Calculated properties

1. Sn₂Ir₂Ca (space group No. 129), (110)-oriented surface, 8.7 Å film: HSE calculated band gap 0.00 eV
2. Tl2ZrBr6, (001) film, about 12 Å thick (on the ordered crystal's own axes), with Cl for the outermost Br: HSE calculated band gap 3.58 eV
3. Al₂NbHf₃ (space group No. 164), (11-20)-oriented surface, 9.5 Å film: HSE calculated band gap 0.00 eV
4. Ta2SnO6 (space group C2/m): M11 calculated band gap 8.59 eV
5. Ni₇PdFe₄ (space group No. 2), (001)-oriented surface, 18.4 Å film: HSE calculated band gap 0.00 eV
6. PbB2Se4 (space group I422), (100) surface, 7.4 Å film: GW (G₀W₀@r2SCAN) calculated band gap 2.76 eV
7. Cu₂SrAs₂ (space group No. 129): r²SCAN calculated band gap 0.00 eV; vs experimental value: Cu2SrAs2 (I4/mmm): band gap = 0 eV (a metal, no gap)
8. ZnHgCdTe₃ (space group No. 156), (11-20)-oriented surface, 4.5 Å film: DFT-LDA calculated band gap 1.92 eV
9. Ta₂Hf₂TeS₃Se₄ (space group No. 8): HSE06+D3(BJ) calculated band gap 0.00 eV
10. Sn₂Ni₄Sr₄Si₅Ge (space group No. 8): HSE calculated band gap 0.00 eV
11. Ti₂CF₂ MXene: rMS-RPBEl calculated band gap 0.00 eV
12. AlFeLa₂O₆ (space group No. 87), (100)-oriented surface, 8.1 Å film: GGA-PBEsol (remark: not the ground state) calculated band gap 0.21 eV
13. SnCdZnGeAs₄ (space group No. 1): HSE calculated band gap 0.62 eV
14. IrZrSb (space group No. 111): HSE12s+SOC calculated band gap 0.00 eV; vs experimental value: IrZrSb (F-43m): optical gap = 1.9 eV (diffuse reflectance)
15. ZnMg₅O₆ (space group No. 115), (110)-oriented surface, 7.9 Å film: HSEsol calculated band gap 3.35 eV
16. Sn₂PdPt₃La₂ (space group No. 156), (11-20)-oriented surface, 11.5 Å film: r2SCAN+SOC calculated band gap 0.00 eV